Calculated properties

When L12 Pt₃In is calculated with DFT-LDA, the mean atomic volume is 15.7 Å^3/atom. Experiment gives Pt3In (Pm-3m) a volume of 15.86 Å³/atom (diffraction).

When PtPd₃ [Cmmm, orthorhombic] is calculated with WC, the mean atomic volume is 14.8 Å^3/atom.

When Mg₆ZnAl [Pm3̄, cubic] is calculated with MS-PBEl, the mean atomic volume is 21.0 Å^3/atom.

When Li₂NaZnF₆ [Fm3̄m, cubic] is calculated with SevenNet-0 (machine-learned potential), the mean atomic volume is 13.5 Å^3/atom.

When ThTeF₂ [Pmmn, orthorhombic] (under uniaxial strain of -1.6% in the [001] direction) is calculated with PET-OMat-S (machine-learned potential), the mean atomic volume is 19.7 Å^3/atom.

When BaCa₂Sb₂ [P3̄m1, trigonal] is calculated with WC, the mean atomic volume is 37.6 Å^3/atom.

When Al₃PSb₂ [P3m1, trigonal] is calculated with DFT (r2SCAN), the mean atomic volume is 26.3 Å^3/atom.

We ran DFT (PBEsol) on Ba₄Si₃O₁₀ [I4/mmm, tetragonal] and found that its mean atomic volume is 12.0 Å^3/atom.

We ran rVV10 on TeBr₃ [Cm, monoclinic] and found that its mean atomic volume is 33.9 Å^3/atom.

We ran SCAN+rVV10 on Ta2Se [P4/nmm] (+3% biaxial strain in the (001) plane) and found that its mean atomic volume is 19.5 Å^3/atom. In experiments on unstrained Ta2Se (P4/nmm), the volume is 18.67 Å³/atom (diffraction).

We ran PET-OMAD-S (machine-learned potential) on InGa6As7 [R3m] and found that its mean atomic volume is 23.5 Å^3/atom.

When NaTe [C2/m, monoclinic] is calculated with DFT (PBEsol), the mean atomic volume is 29.8 Å^3/atom.

We ran DFT (PBEsol) on Pt₄Pd₄ZnAg [C2/m, monoclinic] and found that its mean atomic volume is 14.8 Å^3/atom.

We ran DFT (r2SCAN) on TaMo₅ [Cmmm, orthorhombic] and found that its mean atomic volume is 16.0 Å^3/atom.

We ran GFN1-xTB (tight binding) on In₄P₂AsSb [I4̄, tetragonal] and found that its mean atomic volume is 28.6 Å^3/atom.

We ran EAM (force field) on Mo₆PtAg [Pm3̄, cubic] and found that its mean atomic volume is 16.3 Å^3/atom.

We ran DFT (PBEsol) on CdAl₄P₄Te [R3m, rhombohedral] (under uniaxial strain of +2% in the [112̄0] direction) and found that its mean atomic volume is 22.8 Å^3/atom.

We ran hybrid DFT (HSE06) on Sr2STe [R-3m] and found that its mean atomic volume is 32.3 Å^3/atom.

We ran r2SCAN+D3(BJ) on Ti3SeS5 [P31m] and found that its mean atomic volume is 19.6 Å^3/atom.

We ran DFT (r2SCAN) on Ge₅Si₂C [Cmm2, orthorhombic] (at 12 GPa) and found that its mean atomic volume is 17.0 Å^3/atom.

We ran DFT (PBEsol) on MgLaAg₂ [R3̄m, rhombohedral] and found that its mean atomic volume is 23.1 Å^3/atom.

When SiGe₂ [P3̄m1, trigonal] is calculated with GFN1-xTB (tight binding), the mean atomic volume is 23.5 Å^3/atom.

When Co₁₀SiGe [Imm2, orthorhombic] is calculated with DFT (PBEsol) (remark: doubtful: it relaxed to a cell whose proportions differ from the given one's by over 8%), the mean atomic volume is 10.5 Å^3/atom.

We ran MACE-MPA-0 (machine-learned potential) on gallium arsenate [I4₁/amd, tetragonal] and found that its mean atomic volume is 10.9 Å^3/atom. In the lab, GaAsO4 (P3121) shows a volume of 13.61 Å³/atom (173 K, diffraction).

We ran HISS on NbTi2C2 [R-3m] and found that its mean atomic volume is 12.2 Å^3/atom.

When CaRh₂GeP [I4mm, tetragonal] is calculated with optB88-vdW, the mean atomic volume is 17.1 Å^3/atom.

When ZrPdSi [F4̄3m, cubic] is calculated with DFT-LDA, the mean atomic volume is 17.9 Å^3/atom.

We ran DFT (PBEsol) on Na₃YP₂O₈ [C2/m, monoclinic] and found that its mean atomic volume is 12.5 Å^3/atom.

When NaMg₄Sb₃ [P4/mmm, tetragonal] (at 2 GPa) is calculated with MACE-MPA-0 (machine-learned potential), the mean atomic volume is 28.1 Å^3/atom.

We ran PET-OMAD-S (machine-learned potential) on Ge₃Si₆C [R3m, rhombohedral] and found that its mean atomic volume is 18.6 Å^3/atom.

When Ru₆ZnGaSn₄ [P6/mmm, hexagonal] is calculated with MACE-MPA-0 (machine-learned potential), the mean atomic volume is 18.9 Å^3/atom.

When Pb₂HgZn₃Te₆ [P3m1, trigonal] is calculated with DFT (r2SCAN), the mean atomic volume is 34.9 Å^3/atom.